Simulation summary

- Sr2GdInTe4 [#139]: DFT (r2SCAN) crystal density 5.54 g/cm³, formation energy with respect to competing phases 58 meV/atom, energy of cohesion 3.93 eV/atom
- Mn4Pd [#139]: DFT (r2SCAN) cell volume per atom 14.8 Å3/atom
- Zr2N2S [#164]: r2SCAN+rVV10, under hydrostatic pressure bulk modulus B under hydrostatic conditions 172 GPa
- LiNb3O6 [#71]: DFT (r2SCAN) crystal density 5.43 g/cm³, formation energy with respect to competing phases 19 meV/atom, energy of cohesion 6.49 eV/atom, D(EF) 0.08 per eV per atom
- CsKCrI5 [#105]: DFT (r2SCAN) calculated minimum direct energy gap 0.74 eV
- Ca13Pt2Cd2 [#71]: DFT (r2SCAN) cell volume per atom 33.7 Å3/atom
- Rb2CoSe2 [#72]: r2SCAN+rVV10 site magnetic moment (max.) 2.30 Bohr magnetons, Js 0.00 T, energy change from FM to the most stable non-FM ordering -100 meV per magnetic atom
- La2GeI2 [P-3m1]: DFT (r2SCAN) cell volume per atom 39.3 Å3/atom; vs observed: volume = 37.29 Å³/atom (diffraction)
- SrTl [#221]: DFT (r2SCAN) crystal density 7.22 g/cm³, energy of cohesion 2.46 eV/atom, D(EF) 0.522 per eV per atom
- PaAuZn [P63/mmc]: DFT (r2SCAN) (remark: the magnetic order is undecided) site magnetic moment (max.) 0.98 Bohr magnetons, Js 0.25 T, magnitude of the spin polarization at the Fermi level 39 %, energy change from FM to the most stable non-FM ordering 1 meV per magnetic atom
- Re3Tc [#194]: DFT (r2SCAN) E_f 0.00 eV/atom
- ErTiGe [P4/nmm]: DFT-PBE (remark: 4f moments left out) site magnetic moment (max.) 0.22 Bohr magnetons, Js 0.03 T, magnitude of the spin polarization at the Fermi level 25 %, energy change from FM to the most stable non-FM ordering 1 meV per magnetic atom; vs observed: ordered moment = 8.6 μB (for Er, give or take 0.2, at 2 K, by neutron diffraction, on a powder), saturation moment per atom = 2.767 μB (polycrystal, in a saturating field, 2 K, magnetisation isotherm up to 7 T)
- Cs2CaSnBr6 [#14]: DD-r2SCANH with spin-orbit coupling calculated electronic band gap 4.97 eV
- MgMnAl2O6 [#146]: DFT (r2SCAN) E_f -2.85 eV/atom
- Ce2AuN2Br [#11]: DFT (r2SCAN) cell volume per atom 19.4 Å3/atom
- B2 LuMg [#221]: DFT (r2SCAN) E_f -0.04 eV/atom